Q: What does DFT-PBEsol give for K2Ca2IBr5 (Amm2)?
A: The average volume per atom is 33 Å³/atom.

Task: estimate the DFT-r2SCAN result for Au5Al (Cmmm).
Answer: average volume per atom 17 Å³/atom

Task: estimate the DFT-HSE06 result for monoclinic intermetallic TaNbPt2Au8 (C2/m).
Answer: average volume per atom 17 Å³/atom

Q: What does DFT-HSE06 give for triclinic Ba3Hf3Sb2P4 (P-1)?
A: The average volume per atom is 27 Å³/atom.

Task: estimate the BEEF-vdW result for rhombohedral Nb2InC (niobium indium carbide) (R3m).
Answer: average volume per atom 16 Å³/atom

Task: estimate the DFT-r2SCAN result for tetragonal intermetallic BaMgPt2Al (I-4m2).
Answer: average volume per atom 22 Å³/atom

Task: estimate the SOGGA result for monoclinic Ti2Fe3S4 (titanium iron sulfide) (Cm).
Answer: average volume per atom 14 Å³/atom

Task: estimate the DFT-PBEsol result for Ba2CrNbSO5 (I4mm) (remark: not the ground state).
Answer: average volume per atom 14 Å³/atom

Q: What does DFT-HSE06 give for rhombohedral Ga3Al2NSb4 (R3m)?
A: The average volume per atom is 26 Å³/atom.

Task: estimate the PET-MAD-S 1.6 (machine-learned potential) result for trigonal Ga6PAs2Sb3 (P3m1).
Answer: average volume per atom 25 Å³/atom

Q: What does DFT-r2SCAN give for tetragonal BeHgGe2P4 (I-4)?
A: The average volume per atom is 20 Å³/atom.

Task: estimate the DFT-HSE06 result for orthorhombic intermetallic Ni5Al (Cmmm) (remark: doubtful).
Answer: average volume per atom 11 Å³/atom

Task: estimate the DFT-r2SCAN result for Pt2CuZn (Cmmm).
Answer: average volume per atom 14 Å³/atom

Q: What does DFT-HSE06 give for orthorhombic Nb2TiC3 (niobium titanium carbide) (Immm)?
A: The average volume per atom is 11 Å³/atom.

Q: What does PET-OMAD-S+D3(BJ) (machine-learned potential) give for monoclinic Bi3SbSe2Te4 (Pm)?
A: The average volume per atom is 29 Å³/atom.

Task: estimate the EAM (force field) result for cubic intermetallic TiAuAl (F-43m).
Answer: average volume per atom 21 Å³/atom

Q: What does AM05 give for rhombohedral Pb2Cd2S3Te (R3m)?
A: The average volume per atom is 32 Å³/atom.

Q: What does DFT-HSE06 give for cubic intermetallic CdNbCu4 (F-43m)?
A: The average volume per atom is 14 Å³/atom.

Task: estimate the AM05 result for tetragonal KRb3Pt2H4 (potassium rubidium platinum hydride) (P-4m2) (-1.6% strain applied along the [100] axis).
Answer: average volume per atom 26 Å³/atom

Q: What does DFT-PBEsol give for LaCuO3 (R-3c) (-0.5% biaxial strain in the (10-10) plane)?
A: The average volume per atom is 11 Å³/atom.
In experiments on unstrained LaCuO3 (R-3c), the volume is 11.54 Å³/atom (diffraction).

Task: estimate the DFT-HSE06 result for rhombohedral intermetallic Ti2NiAl3 (R-3m).
Answer: average volume per atom 15 Å³/atom

Q: What does DFT-r2SCAN give for trigonal intermetallic La2Zn3NiAl2 (P3m1)?
A: The average volume per atom is 21 Å³/atom.

Task: estimate the DFT-r2SCAN result for tetragonal AgInS2 (-1% strain applied along the [100] axis).
Answer: average volume per atom 25 Å³/atom
Experimentally, unstrained AgInS2 (I-42d) has a volume of 24.16 Å³/atom (diffraction).

Q: What does DFT-PBEsol give for rhombohedral Sn4Ge3Pb3 (R3m)?
A: The average volume per atom is 33 Å³/atom.

Task: estimate the DFT-PBEsol result for orthorhombic Y4AsBiSb2 (Cmmm) (-2.4% isotropic strain within the (001) plane).
Answer: average volume per atom 27 Å³/atom

Q: What does BEEF-vdW give for monoclinic VP2 (vanadium phosphide) (C2/m) (+1.6% strain applied along the [001] axis)?
A: The average volume per atom is 14 Å³/atom.

Task: estimate the r2SCAN+rVV10 result for Mg2ZnCd3Se4Te2 (Cm).
Answer: average volume per atom 29 Å³/atom

Task: estimate the DFT-r2SCAN result for trigonal In2SbAs (P3m1).
Answer: average volume per atom 32 Å³/atom

Task: estimate the rev-vdW-DF2 result for γ-InSe (+3% strain applied along the [1-100] axis).
Answer: average volume per atom 30 Å³/atom

Task: estimate the DFT-r2SCAN result for rhombohedral SrAs2Sc2O7 (R32).
Answer: average volume per atom 18 Å³/atom

Task: estimate the DFT-PBEsol result for Si3C (Pmn21) (-0.5% biaxial strain in the (100) plane).
Answer: average volume per atom 15 Å³/atom

Q: What does DFT-HSE06 give for trigonal HgZn3STe3 (P3m1) (+1.6% isotropic strain within the (10-10) plane)?
A: The average volume per atom is 29 Å³/atom.